First-principles data

| Compound | Space group | Case | lab value | Functional | Remark | Result |
|---|---|---|---|---|---|---|
| ZrNbAlC | P6_3mc, #186 | Ta replacing Nb, 1 in 8 | - | r2SCAN | - | cell parameter a 3.191 Å; unit cell dimension c 14.33 Å; mean distance between the dopant and its 3 nearest neighbours 2.179 Å; ΔV/V (per-atom volumes) -0.134 % |
| AgInSn2 | P4/mmm, #123 | - | - | r2SCAN | doubtful: the k-mesh, or the interpolation on it, may be too coarse | cell parameter a 3.308 Å; unit cell dimension c 8.960 Å |
| SrCa2Ga2 | I4/mmm, #139 | La replacing Sr, 1 in 5 | - | r2SCAN | - | cell parameter a 4.845 Å; unit cell dimension c 13.04 Å; mean distance between the dopant and its 16 nearest neighbours 3.819 Å; ΔV/V (per-atom volumes) -1.493 % |
| ZnWO4 | P2/c, #13 | Na replacing W, 1 in 4 | - | HSE06 | - | cell parameter a 4.808 Å; cell parameter along the b axis 5.898 Å; unit cell dimension c 5.069 Å; mean distance between the dopant and its 6 nearest neighbours 2.324 Å; ΔV/V (per-atom volumes) 8.471 % |
| CrAu8 | I4/mmm, #139 | - | - | r2SCAN | - | cell parameter a 8.758 Å; unit cell dimension c 4.071 Å; D_calc 17.32 g/cm3; avg. NN distance r_NN 2.873 Å; minimum distance between any two atoms 2.861 Å |
| sulvanite-type Cu3VTe4 | - | - | a = 5.859 Å (powder) | r2SCAN | - | cell parameter a 5.906 Å |
| RhCoPd2As2 | P-4m2, #115 | - | - | r2SCAN | - | cell parameter a 3.780 Å; unit cell dimension c 6.158 Å |
| Pt5P2 | C2/c | - | - | r2SCAN | - | cell parameter a 10.87 Å; cell parameter along the b axis 5.410 Å; unit cell dimension c 7.465 Å; D_calc 15.92 g/cm3; avg. NN distance r_NN 2.316 Å; cell angle beta (conventional cell) 99.61 degrees |
| CoPt4 | I4/mmm, #139 | Ni replacing Co, 1 in 5 | - | r2SCAN | - | cell parameter a 2.729 Å; unit cell dimension c 19.50 Å; mean distance between the dopant and its 12 nearest neighbours 2.669 Å; ΔV/V (per-atom volumes) -0.102 % |
| Ge2SSe | P3m1, #156 | - | - | rVV10 | - | cell parameter a 3.790 Å; unit cell dimension c 7.907 Å |
| WAl5 | P6_322, #182 | Fe replacing W, 1 in 6 | - | r2SCAN | - | cell parameter a 4.851 Å; unit cell dimension c 8.798 Å; mean distance between the dopant and its 12 nearest neighbours 2.737 Å; ΔV/V (per-atom volumes) -1.122 % |
| Ga2NAs | R3m | - | - | r2SCAN | - | cell parameter a 3.594 Å; unit cell dimension c 17.99 Å; D_calc 5.652 g/cm3; avg. NN distance r_NN 2.095 Å; minimum distance between any two atoms 1.951 Å |
| Sr2AlGeP | P21/m | - | - | r2SCAN | - | cell parameter a 7.556 Å; cell parameter along the b axis 4.257 Å; unit cell dimension c 9.377 Å; D_calc 3.529 g/cm3; avg. NN distance r_NN 2.604 Å; cell angle beta (conventional cell) 107.4 degrees |
| Zr3FeSi3 | C2/m, #12 | Ge replacing Si (next to 3 Fe), 1 in 18 | - | PBEsol | - | cell parameter a 9.865 Å; cell parameter along the b axis 3.836 Å; unit cell dimension c 12.81 Å; mean distance between the dopant and its 3 nearest neighbours 2.315 Å; ΔV/V (per-atom volumes) 0.339 % |
| MgTi2Ir2Co2Al | P-4m2, #115 | - | - | r2SCAN | - | cell parameter a 4.262 Å; unit cell dimension c 6.031 Å |
| BaCuSi | P2_13, #198 | Cs replacing Ba, 1 in 8 | - | r2SCAN | - | cell parameter a 6.638 Å; mean distance between the dopant and its 20 nearest neighbours 3.737 Å; ΔV/V (per-atom volumes) 0.917 % |
| B2 RuSi | - | Cu replacing Ru, 1 in 16 | - | r2SCAN | - | cell parameter a 2.914 Å; mean distance between the dopant and its 8 nearest neighbours 2.505 Å; ΔV/V (per-atom volumes) -0.021 % |
| Ta3FeIr4 | Cmmm, #65 | - | - | r2SCAN | - | cell parameter a 7.441 Å; cell parameter along the b axis 7.986 Å; unit cell dimension c 4.138 Å; D_calc 18.47 g/cm3; avg. NN distance r_NN 2.670 Å; average distance d_avg from Fe to the 12 nearest atoms 2.770 Å |
| La2AuCu4Si3 | C222, #21 | - | - | PBEsol | - | cell parameter a 5.883 Å; cell parameter along the b axis 5.908 Å; unit cell dimension c 9.884 Å |
| Zn2TaN3 | Cmc21 | - | - | HSE06 | - | cell parameter a 9.849 Å; cell parameter along the b axis 5.757 Å; unit cell dimension c 5.377 Å; D_calc 7.707 g/cm3; avg. NN distance r_NN 1.958 Å; minimum distance between any two atoms 1.906 Å |
| Pt3SSe3Te2 | Cm, #8 | Sb replacing Te (site 2 of 2), 1 in 12 | - | r2SCAN+D3(BJ) | - | cell parameter a 12.13 Å; cell parameter along the b axis 3.815 Å; unit cell dimension c 8.435 Å; mean distance between the dopant and its 3 nearest neighbours 2.644 Å; ΔV/V (per-atom volumes) -0.857 % |
| MgNiP2O7 | C2, #5 | N replacing O (site 1 of 4), 1 in 21 | - | r2SCAN | - | cell parameter a 6.434 Å; cell parameter along the b axis 8.245 Å; unit cell dimension c 4.500 Å; mean distance between the dopant and its 2 nearest neighbours 1.596 Å; ΔV/V (per-atom volumes) 0.437 % |
| Zr6PdTe2 | P31m | - | - | r2SCAN | - | cell parameter a 7.774 Å; unit cell dimension c 3.764 Å |
| Ni3Si | P6_3/mmc, #194 | Fe replacing Ni, 1 in 18 | - | r2SCAN | - | cell parameter a 4.946 Å; unit cell dimension c 3.980 Å; mean distance between the dopant and its 12 nearest neighbours 2.475 Å; ΔV/V (per-atom volumes) 0.975 % |